With vdW-DF-cx, we obtain for rhodium monosilicide (RhSi) (space group P21/c) a cell volume per atom of 13.1 Å3/atom. In experiments on it, the volume is 13.04 Å³/atom (diffraction). Calculations on phenakite (beryllium orthosilicate) with PBE0 yield an aggregate shear modulus of 104 GPa, a Young's modulus (isotropic average) of 264 GPa, a Poisson's ratio (polycrystalline average) of 0.269, a C11 of 334 GPa, a C12 of 140 GPa and a C13 of 91.5 GPa. In experiments on it, the shear modulus is 98.9 GPa (isotropic average of measured elastic constants), the C11 is 341.9 GPa, the C12 is 148 GPa and the C13 is 136 GPa. Calculations on 1T-iron diiodide with HSE06+D3 (remark: D3 may have made this false) yield a formation energy from the elements of -0.67 eV/atom. In the lab, FeI2 (P-3m1) shows a formation enthalpy of -25 kcal/mol (298 K). With revPBE+D3, we obtain for Ag2VI3O11 (space group Pbca) a cell volume per atom of 14.4 Å3/atom. With rev-vdW-DF2, we obtain for L12-ordered CrPt3 a cell volume per atom of 14.8 Å3/atom. In the lab, CrPt3 (Pm-3m) shows a volume of 14.52 Å³/atom (diffraction). Calculations on titanium aluminium carbide 312 MAX phase with PBE+D3 yield a formation energy from the elements of -0.80 eV/atom. With BEEF-vdW, we obtain for sulvanite copper niobium sulfide (space group P-43m) a cell volume per atom of 21.7 Å3/atom. Experiment gives Cu3NbS4 (P-43m) a volume of 20.80 Å³/atom (294 K, diffraction). With r2SCAN+U, we obtain for spinel cobalt(II) chromite a lattice parameter a of 8.351 Å. In experiments on it, a = 8.34 Å (H1_1 (spinel type), diffraction).